Simulation summary

Br1 Cl4 I1 Te1 Tl2 [I4] by GLLB-SC → calculated VBM–CBM gap 3.50 eV
KCO2H(100) [Cmcm], 8.8 Å film by r2SCAN → calculated VBM–CBM gap 4.78 eV
Au1 Lu1 Pd3 [Cm] by HSE06 → calculated VBM–CBM gap 0.00 eV
Ga2 Mn2 Si1, (0001)-oriented slab, about 10 Å thick (on the ordered crystal's own axes) by SOGGA → calculated VBM–CBM gap 0.00 eV
Ni5 Si1(010) [Cmmm], 5.1 Å film by LDA+SOC → calculated VBM–CBM gap 0.00 eV
Cd1 Mg2 N2(110) [I4/mmm], 4.4 Å film by r2SCAN+rVV10 → calculated VBM–CBM gap 0.87 eV
Pd1 Ta1 Te2 [P2_1/c], nanosheet, 2 layers by r2SCAN+D3(BJ) → calculated VBM–CBM gap 0.00 eV
Bi2 Rh1(010) [P2_1/c], 6.8 Å film by HSEsol+SOC (remark: doubtful: the gap is so narrow that the bands may be crossed or inverted) → calculated VBM–CBM gap 0.04 eV [observed: bulk Bi2 Rh1 (phase not stated): band gap = 0 eV (a metal, no gap)]
In3Ga3NP4As [P1] by r2SCAN → calculated VBM–CBM gap 0.67 eV
O2 Ti1 [Pnma] by PBEsol → calculated VBM–CBM gap 3.11 eV [observed: O2 Ti1 (phase not stated): band gap = 3.03 eV (300 K)]
Pt4 Rh1(110) [I4/m], 8.7 Å film by SOGGA → calculated VBM–CBM gap 0.00 eV
ordered Ga0.6Al0.4As(100) [I-4m2], 6.0 Å film by TM → calculated VBM–CBM gap 0.31 eV [observed: Ga0.6Al0.4As (alloy, F-43m): band gap = 1.92 eV (film, 296 K, band-edge photoluminescence peak energy, composition by AES)]
Ir4 Mo5 Ni1(110) [P4/mmm], 7.7 Å film by HSE06 → calculated VBM–CBM gap 0.00 eV
In1 Pd2 Ti1(10-10) [P6_3/mmc], 3.8 Å film by r2SCAN+SOC → calculated VBM–CBM gap 0.00 eV
Bi2 Mg1 Ni2 Zr1(110) [I-42d], 4.4 Å film by HSE06 → calculated VBM–CBM gap 0.73 eV
orthorhombic CsAgCl2(001), 5.5 Å film by LDA → calculated VBM–CBM gap 2.70 eV [observed: CsAgCl2 (Cmcm): optical gap = 4.38 eV (powder, indirect, microcrystals grown with NaCl additive (Na/Ag = 0.5), Tauc plot)]
RuIrCuAl [P4mm], (110) surface, 6.1 Å film by HSE06 → calculated VBM–CBM gap 0.00 eV
NbRhNi2 [P4/mmm] by HISS → calculated VBM–CBM gap 0.00 eV
Au4 Ba1 La1(11-20) [P6/mmm], 4.8 Å film by HISS → calculated VBM–CBM gap 0.00 eV
Eu2 I1 P1(11-20) [R-3m], 6.4 Å film by HSE06 (remark: doubtful) → calculated VBM–CBM gap 0.77 eV
Ag2 S2 Se3 Sr2 Zr1 [C2/m] by HSE06 → calculated VBM–CBM gap 0.88 eV
Ta5 W4(110) [I4/mmm], 13.7 Å film by HISS → calculated VBM–CBM gap 0.00 eV
La2 O1 Sn1 [P4/nmm] by HSE06 → calculated VBM–CBM gap 0.00 eV
P5 Y1(001) [P2_1/m], 15.5 Å film by PBEsol → calculated VBM–CBM gap 0.00 eV
Au2SiTe4, (101) film, about 10 Å thick (on the ordered crystal's own axes), with S for the outermost Te by r2SCAN → calculated VBM–CBM gap 0.00 eV
Ba2 Mo1 S4 [I4/mmm] by HSE06 (remark: doubtful: a missing or small moment may come from starting with too little spin, or none) → calculated VBM–CBM gap 0.00 eV
Fe1 Si2(001) [P4/mmm], 20.4 Å film by HSE06 → calculated VBM–CBM gap 0.00 eV [observed: bulk Fe1 Si2 (beta (orthorhombic), Cmce): band gap = 0.81 eV (single crystal, 4 K, optical transmission)]
Mg1 Na6 Sn2 [C2/m] by HSE06 → calculated VBM–CBM gap 0.00 eV
K1 P1 Se5 Ti1 [C2/m] by HISS → calculated VBM–CBM gap 2.15 eV
Ag1 Li1 Mo1 O4(100) [I-4], 7.6 Å film by HSEsol → calculated VBM–CBM gap 4.35 eV
hexagonal VB2(10-11), 3.9 Å film by PBEsol+DMFT → calculated VBM–CBM gap 0.00 eV [observed: bulk VB2 (P6/mmm): band gap = 0 eV (a metal, no gap)]
Au1 Nb8 [I4/mmm] by HISS → calculated VBM–CBM gap 0.00 eV